Calculated properties

Q: What does DFT-PBEsol give for YInAl2O6 in Cm, No. 8?
A: The average volume per atom is 11 Å³ per atom.

Task: estimate the DFT-PBEsol result for YIrAgAl5 in C2/m, No. 12.
Answer: average volume per atom 18 Å³ per atom

Task: estimate the HSEsol result for BaZrIrAl in F-43m.
Answer: average volume per atom 20 Å³ per atom

Experiment gives C8H5NiS5 (P21) a volume of 14.36 Å³/atom (293 K, diffraction).
Q: What does r2SCAN+D3(BJ) give for C8H5NiS5 in P21?
A: The average volume per atom is 14 Å³ per atom.

Experiment gives Ta2SnO6 (Cc) a volume of 12.85 Å³/atom (diffraction).
Task: estimate the DFT-PBEsol result for Ta2SnO6 in C2/c, No. 15.
Answer: average volume per atom 13 Å³ per atom

Task: estimate the DFT-PBEsol result for RuPt2AgAu4 in R-3m, No. 166.
Answer: average volume per atom 16 Å³ per atom

Q: What does GFN1-xTB (tight binding) give for AgI3 in R-3m?
A: The average volume per atom is 38 Å³ per atom.

Task: estimate the DFT-PBEsol result for CaPtN in P42/mmc, No. 131.
Answer: average volume per atom 16 Å³ per atom

Task: estimate the DFT-r2SCAN result for UAgCu4 in F-43m (remark: not the ground state; doubtful).
Answer: average volume per atom 15 Å³ per atom

Task: estimate the r2SCAN+rVV10 result for SrCoSn2Ge in I4mm.
Answer: average volume per atom 22 Å³ per atom

Q: What does DFT-PBEsol give for Pt2AgNiSi4 in Pm, No. 6 ((001) plane strained biaxially by +1.5%)?
A: The average volume per atom is 15 Å³ per atom.

Task: estimate the BEEF-vdW result for Pb5SnS5Te in P3m1, No. 156.
Answer: average volume per atom 30 Å³ per atom

In the lab, unstrained BaNb2O6 (P21/c) shows a volume of 13.86 Å³/atom (diffraction).
Q: What does DFT-r2SCAN give for barium metaniobate in Pmma, No. 51 ((010) plane strained biaxially by +1.6%)?
A: The average volume per atom is 15 Å³ per atom.

Task: estimate the DFT (LDA) result for PuAl3 in Pm-3m, No. 221 ((001) plane strained biaxially by +1.5%).
Answer: average volume per atom 19 Å³ per atom

Q: What does DFT-r2SCAN give for Pd2NiGa in P4/mmm, No. 123?
A: The average volume per atom is 14 Å³ per atom.

Q: What does HISS give for Co3Ga in Cmcm (spins ferromagnetic) (remark: doubtful)?
A: The average volume per atom is 12 Å³ per atom.